{"formula": "rock-salt GeC", "xc": "WC", "DOS within ~0.2 eV of E_F [states/eV per atom]": 0.426, "average band velocity magnitude at E_F [10⁵ m/s]": 7.238}
{"formula": "PdSb", "sg": "F-43m", "xc": "SCAN", "remark": "doubtful", "average band velocity magnitude at E_F [10⁵ m/s]": 8.311}
{"formula": "PtNi3Si4", "sg": "Pm", "case": "+0.5% biaxial strain parallel to (001)", "xc": "GGA-PBEsol", "cell length a [Å]": 5.256, "b [Å]": 3.425, "lattice parameter c [Å]": 5.657, "theoretical density [g/cm^3]": 7.883, "mean distance to the closest neighbouring atom [Å]": 2.305, "minimum distance from Ni to its nearest neighbors [Å]": 2.245}
{"formula": "Sc2Ga2AlN5", "sg": "R3m", "xc": "GGA-PBEsol", "conduction-band effective mass [m₀]": 0.35}
{"formula": "CsCl-type KBr", "case": "at a pressure of 8 GPa", "xc": "HSE06@PBE", "theoretical direct band gap [eV]": 6.283, "measured": "KBr (Fm-3m) at ambient pressure: band gap 7.4 eV"}
{"formula": "NdFeO3", "sg": "Pm-3m", "xc": "LAK", "remark": "not the ground state", "magnetic moment per atom [Bohr magnetons per atom]": 1.5}
{"formula": "orthorhombic CaBr2", "case": "-2.4% biaxial strain parallel to (100)", "xc": "GGA-PBEsol", "cell length a [Å]": 6.684, "b [Å]": 6.686, "lattice parameter c [Å]": 4.201, "theoretical density [g/cm^3]": 3.536, "mean distance to the closest neighbouring atom [Å]": 2.852, "minimum distance from Ca to its nearest neighbors [Å]": 2.852, "measured": "CaBr2 (Pnnm): a = 6.584, b = 6.871, c = 4.342 Å (diffraction, on the paper's own axes); unstrained CaBr2 (Pnnm): density 3.353 g/cm³ (given as specific gravity)"}
{"formula": "TaNbC2", "sg": "R-3m", "xc": "GGA-PBE", "DOS within ~0.4 eV of E_F [states/eV per atom]": 0.334, "relative energy E_rel (reference: P3m1 ordering) [meV/atom]": -1.511}
{"formula": "hcp Cu", "sg": "P63/mmc", "case": "initial space group P-3m1", "xc": "r²SCAN+D3(BJ)", "DOS within ~0.2 eV of E_F [states/eV per atom]": 0.318, "average band velocity magnitude at E_F [10⁵ m/s]": 10.01}
{"formula": "Fe2PdPt3Ni2", "sg": "Pmmm", "xc": "GGA-PBE", "DOS within ~0.2 eV of E_F [states/eV per atom]": 0.843, "spin polarisation near the Fermi level [%]": -54.36, "max. atomic spin moment m_s [μB]": 3.169}
{"formula": "LaYO3", "sg": "R-3c", "case": "at 2 GPa", "xc": "GGA-PBE", "atomic volume [Å3/atom]": 15}
{"formula": "PbZnSe2", "sg": "R-3m", "case": "-2.4% biaxial strain parallel to (0001)", "xc": "revPBE+D3(BJ)", "remark": "doubtful", "DOS within ~0.2 eV of E_F [states/eV per atom]": 0.061}
{"formula": "HfZr6TiN8", "sg": "P2/m", "case": "-3% uniaxial strain parallel to [010]", "xc": "GGA-PBEsol", "DOS within ~0.4 eV of E_F [states/eV per atom]": 0.316, "strain energy [meV/atom]": 12.97, "uniaxial stress σ (positive in tension) [GPa]": -12.07}
{"formula": "Cd5SeTe4", "sg": "R3m", "case": "-2.4% biaxial strain parallel to (0001)", "xc": "GGA-PBEsol", "atomic volume [Å3/atom]": 32}
{"formula": "pyrargyrite Ag3SbS3", "sg": "R3c", "xc": "GGA-PBEsol", "hole effective mass (harmonic mean over directions) [m₀]": 0.422}
{"formula": "Ga4PN3", "sg": "P-43m", "case": "-2% biaxial strain parallel to (111)", "xc": "GFN1-xTB (tight binding)", "strain energy [meV/atom]": 7.035, "mean biaxial stress (tension positive) [GPa]": -3.824}
{"formula": "WMoO6", "sg": "Amm2", "case": "+2% biaxial strain parallel to (001)", "xc": "GGA-PBEsol", "atomic volume [Å3/atom]": 14}
{"formula": "BaSrPb2O6", "sg": "P4/mmm", "xc": "GGA-PBEsol", "atomic volume [Å3/atom]": 15}
{"formula": "KBiCl4", "case": "sheet", "xc": "PW91", "ionisation energy [eV]": 7.5}
{"formula": "ScGe2SbTe5", "sg": "P3m1", "xc": "RPBE", "remark": "doubtful: it includes the strain energy of another functional's geometry", "formation energy [eV/atom]": -0.4}
{"formula": "zinc-blende AlN", "xc": "PBE+D3(BJ)", "Poisson's ratio ν_H in the Hill approximation": 0.247, "theoretical Vickers hardness (H_v, empirical model) [GPa]": 17.93, "speed of sound (longitudinal, polycrystalline) [km/s]": 10.44, "polycrystalline transverse sound velocity [km/s]": 6.052, "Debye characteristic temperature from elastic data [K]": 913.3, "measured": "AlN (P63mc): longitudinal speed of sound 10.92 km/s (single crystal, average of measured single-crystal elastic constants), transverse speed of sound 6360 m/s; AlN (hexagonal, P63mc): Poisson's ratio 0.25 (ceramic); AlN (wurtzite, P63mc): Vickers hardness 12.06 GPa, Debye temperature 950 K (0 K, calorimetric)"}
{"formula": "MnFeNi2", "sg": "P4/mmm", "case": "-1% biaxial strain parallel to (001)", "xc": "GGA-PBEsol", "DOS within ~0.4 eV of E_F [states/eV per atom]": 0.986, "max. atomic spin moment m_s [μB]": 2.683, "strain energy [meV/atom]": 2.266, "mean biaxial stress (tension positive) [GPa]": -2.929}
{"formula": "Ba2SiVS6", "sg": "P-3m1", "xc": "LDA", "remark": "doubtful", "spin polarisation near the Fermi level [%]": 85.46, "max. atomic spin moment m_s [μB]": 0.918}
{"formula": "tetragonal KNbO3", "case": "-1% uniaxial strain parallel to [100]", "xc": "GGA-PBEsol", "lattice parameter c [Å]": 4.081, "theoretical density [g/cm^3]": 4.691, "mean distance to the closest neighbouring atom [Å]": 2.088, "minimum distance from K to its nearest neighbors [Å]": 2.762, "first-shell K bond distance (max.) [Å]": 2.936, "mean transverse strain ε_trans [%]": 0.317, "measured": "unstrained KNbO3 (Amm2): density 4630 kg/m³ (single crystal); unstrained KNbO3 (tetragonal, P4mm): a = 3.997, c = 4.064 Å (phase above 224 C)"}